First-principles data

At the r2SCAN level, neutral interstitial Ir in Ti2Ir2Au (space group P4/mbm) (30 atoms per supercell) shows a density of electronic states g(E) within roughly 0.4 eV on either side of the Fermi level of 0.525 states/eV per atom.
According to PBEsol, Y3Ag3Si2Ge (space group P-62m) has a volume per atom of 19.5 Å³/atom.
According to r2SCAN, Rb2ZrSb2 (space group Ibam) has a volume per atom of 44.0 Å³/atom.
According to HSE06, AlVO4 (space group F-43m) has a calculated widest band gap in the vicinity of the Fermi level of 4.961 eV and a calculated electronic gap between occupied and empty levels of 4.961 eV.
At the SOGGA level, a neutral In-on-Ti antisite in Zr4TiIn5 (space group P4/mmm) (40-atom cell) shows a density of electronic states g(E) within roughly 0.4 eV on either side of the Fermi level of 0.685 states/eV per atom.
At the HSE06 level, a Rb3BAs2(1 1 0) slab (space group C2/c) (13.0 Å thick layer) shows an EA of 1.33 eV.
At the PBEsol level, Ba2ScP2 (space group C2/c) shows a density of electronic states g(E) within roughly 0.4 eV on either side of the Fermi level of 0.588 states/eV per atom.
According to r2SCAN, a FeCo2(1 1 0) slab (space group C2/m) (6.8 Å thick layer) (remark: doubtful: this method may have relaxed the cell to another structure than the given one) has a surface energy γ of 2.74 J/m².
According to N12, neutral interstitial Hf in Hf5Ga2Sb (space group Fmmm) (32-atom supercell, referenced to the pure elements) (remark: doubtful: it includes the strain energy of another functional's geometry) has an energy of formation of 3.27 eV.
According to r2SCAN, Ti4InN3 (space group P63/mmc) has a calculated electronic gap between occupied and empty levels of 0.000 eV.
According to optB88-vdW, a Ta dopant on a Ti site in MgTiPd (space group P4/nmm) (site fraction 1/8) (remark: doubtful: it includes the strain energy of another functional's geometry) has a substitution energy E_sub of 0.38 eV.
According to HSE03, AlSiP3 (space group Pnma) has a calculated energy gap of 0.69 eV.
At the DD-PBE0 level, B substituting for C in BaCN2 (space group R-3c) (1 in 12) (remark: doubtful) shows a calculated widest band gap in the vicinity of the Fermi level of 2.899 eV.
At the PBEsol level, a Bi dopant on a Sn site in CaMgSn (space group P4/nmm) (site fraction 1/8) shows a density of electronic states g(E) within roughly 0.4 eV on either side of the Fermi level of 0.356 states/eV per atom.
According to HSE06+D3(BJ), a sheet of NbMo2S2Se4 (space group Cm) (2 layers) has a calculated energy gap of 0.00 eV.
According to r2SCAN+D3(BJ), Sb4Te3 (space group C2/m) has a calculated electronic gap between occupied and empty levels of 0.000 eV.
According to HSE12s, a neutral Sn monovacancy (site 1 of 2) in CrSn4Se8 (space group R-3m) (26 atoms per supercell) has a net magnetic moment of the simulation cell (spin only) of 6 μB and a maximum local spin moment of 3.131 μB.
At the r2SCAN level, a Cr dopant on a Si site in C54-TiSi2 (site fraction 1/24) shows a density of electronic states g(E) within roughly 0.4 eV on either side of the Fermi level of 0.406 states/eV per atom.
At the r2SCAN+SOC level, a Ba dopant on an Y site in AlB2-type YB2 (site fraction 1/8) shows a substitution energy E_sub of 4.86 eV.
At the r2SCAN+D3(BJ) level, a ScPd5Ag2(1 0 0) slab (space group I4/mmm) (8.0 Å thick layer) shows a density of electronic states g(E) within roughly 0.2 eV on either side of the Fermi level of 0.461 states/eV per atom.
According to r2SCAN+SOC, a neutral Rb monovacancy in Rb2TcCl6 (space group Fm-3m) (36 atoms per supercell) has a density of electronic states g(E) within roughly 0.4 eV on either side of the Fermi level of 0.864 states/eV per atom.
According to HISS, BiRu3O6 (space group R3) has a density of electronic states g(E) within roughly 0.4 eV on either side of the Fermi level of 0.360 states/eV per atom.
According to r2SCAN+D3(BJ)-ATM, a Zn dopant on a Cu site (site 5 of 5) in Sc5Cu5O13 (space group P1) (site fraction 1/10) has a net magnetic moment of the simulation cell (spin only) of 4.995 μB and a maximum local spin moment of 0.621 μB.
At the MS-PBEl level, Pd substituting for Rh in CrRh (space group P4/mmm) (1 in 16) shows a density of electronic states g(E) within roughly 0.4 eV on either side of the Fermi level of 0.927 states/eV per atom.
According to HSE06, a Cd2HgTe3(0 1 0) slab (space group Cc) (13.8 Å thick layer) has an EA of 4.07 eV.
According to r2SCAN, Sr3CaO4 (space group Pm-3m) has an enthalpy of formation of -3.03 eV/atom.
Experimentally, La3SbO3 (C2/m) has a volume of 22.02 Å³/atom (293 K, diffraction). According to r2SCAN, La3SbO3 (space group C2/m) has a volume per atom of 22.2 Å³/atom.
According to r2SCAN+SOC, Lu substituting for La in La2Zn3Al6 (space group P31m) (1 in 6) has a density of electronic states g(E) within roughly 0.4 eV on either side of the Fermi level of 0.261 states/eV per atom.
Measurements on undoped In2Ge2O7 (C2/m) find a band gap of 4.43 eV. According to HSE06, Er substituting for In in thortveitite-type In2Ge2O7 (space group C2/m) (1 in 6) has a calculated widest band gap in the vicinity of the Fermi level of 4.114 eV, a calculated electronic gap between occupied and empty levels of 4.114 eV, a net magnetic moment of the simulation cell (spin only) of 3 μB and a maximum local spin moment of 2.967 μB.
According to BEEF-vdW, GeCr2VS6 (space group R3) has a magnetization M of 0.73 μ_B/atom.
According to evGW0@r2SCAN, a Be dopant on a Si site (4-fold site) in benitoite-type BaSi4O9 (site fraction 1/8) has a calculated widest band gap in the vicinity of the Fermi level of 3.071 eV and a calculated electronic gap between occupied and empty levels of 2.921 eV.
At the PET-MAD-S 1.6 (machine-learned potential) level, a ZrGe(0 1 0) slab (space group Cmcm) (20.1 Å thick layer) shows a surface energy γ of 1.29 J/m².